HSE06 hybrid DFT predicts that Y2OS2 (P21/c) has a lattice constant a of 8.263 Å, a lattice constant b of 6.872 Å, a lattice constant c of 6.849 Å, a density of 4.465 g/cm³, a mean distance to the nearest neighbour of 2.446 Å and a β of the conventional cell of 99.41 °. Measurements on it find a = 8.255, b = 6.885, c = 6.853 Å (293 K, X-ray diffraction, on the paper's own axes).
r2SCAN meta-GGA gives B3CoW3 (Cmcm) a lattice constant a of 3.168 Å, a lattice constant b of 8.411 Å and a lattice constant c of 10.73 Å. Experimentally, it has a = 3.173, b = 8.422, c = 10.728 Å (on the paper's own axes).
r2SCAN meta-GGA predicts that Al5Pd6 (Immm) has a lattice constant a of 4.294 Å, a lattice constant b of 5.892 Å, a lattice constant c of 12.89 Å, a density of 7.878 g/cm³, a mean distance to the nearest neighbour of 2.592 Å and a shortest distance between two atoms of 2.578 Å.
r2SCAN meta-GGA predicts that NiPd2Si4 (C2/m) has a lattice constant a of 6.414 Å, a lattice constant b of 3.721 Å, a lattice constant c of 8.938 Å, a density of 6.156 g/cm³, a mean distance to the nearest neighbour of 2.392 Å and a mean distance from Si to its 6 nearest neighbours of 2.487 Å.
r2SCAN meta-GGA predicts that Au2CuSn3 (P6322) has a lattice constant a of 7.446 Å, a lattice constant c of 5.400 Å, a density of 10.42 g/cm³, a mean distance to the nearest neighbour of 2.749 Å and a shortest distance between two atoms of 2.700 Å.
GGA-PBEsol gives Pb substituting for In in Au4InZn3 (Pmma) (1 out of 4) (remark: doubtful: the k-mesh, or the interpolation on it, may be too coarse) a lattice constant a of 8.746 Å, a lattice constant b of 6.794 Å and a lattice constant c of 4.505 Å.
GGA-PBEsol gives K2PuCl6 (C2/m) a lattice constant a of 12.62 Å, a lattice constant b of 7.158 Å and a lattice constant c of 7.364 Å. Experimentally, it has b = 7.611 Å (powder X-ray diffraction, on the paper's own axes).
HSE06 hybrid DFT gives S substituting for O (site 2 of 3) in Al4CO4 (Cmc21) (S doping level: 12.5%) a lattice constant a of 5.884 Å, a lattice constant b of 8.649 Å, a lattice constant c of 9.247 Å, a mean distance from the doped site to its 3 nearest neighbours of 2.191 Å and a change in volume per atom of 5.346 %.
r2SCAN meta-GGA gives CrNb2 (I4/mmm) a lattice constant a of 3.124 Å and a lattice constant c of 9.734 Å.
rVV10 predicts that Re substituting for Ti in 1T-Se2Ti (Re doping level: 25%) has a lattice constant a of 3.502 Å, a lattice constant c of 6.190 Å, a mean distance from the doped site to its 6 nearest neighbours of 2.573 Å and a change in volume per atom of -2.386 %.
r2SCAN meta-GGA predicts that VWN2 (P3m1) has a lattice constant a of 2.810 Å and a lattice constant c of 16.48 Å.
HSE06 hybrid DFT predicts that K2LiGaAs2 (Cmce) has a lattice constant a of 12.46 Å, a lattice constant b of 15.41 Å, a lattice constant c of 6.232 Å, a density of 3.382 g/cm³, a mean distance to the nearest neighbour of 2.828 Å and a shortest distance between two atoms of 2.537 Å. Experiment gives it a = 12.445, b = 15.243, c = 6.232 Å (diffraction, on the paper's own axes).
r2SCAN meta-GGA gives Co substituting for Al in zinc-blende AlN (Co doping level: 12.5%) a lattice constant a of 4.382 Å, a mean distance from the doped site to its 4 nearest neighbours of 1.936 Å and a change in volume per atom of 0.853 %.
r2SCAN+D3(BJ) gives Sb substituting for S in 2H-S2Ta (P63/mmc) (1 out of 16) a lattice constant a of 3.316 Å, a lattice constant c of 12.10 Å, a mean distance from the doped site to its 3 nearest neighbours of 2.876 Å and a change in volume per atom of -0.165 %.
r2SCAN meta-GGA gives Zr substituting for Ti in Ba2FeO6Ti (Fm-3m) (1 out of 4) a lattice constant a of 7.989 Å, a mean distance from the doped site to its 6 nearest neighbours of 2.092 Å and a change in volume per atom of 1.756 %.
r2SCAN meta-GGA gives Cl substituting for O (next to 1 Ga and 1 Ta) in Ba4GaO8Ta (Cmmm) (1 out of 24) a lattice constant a of 5.860 Å, a lattice constant b of 13.22 Å, a lattice constant c of 5.850 Å, a mean distance from the doped site to its 2 nearest neighbours of 2.441 Å and a change in volume per atom of 3.204 %.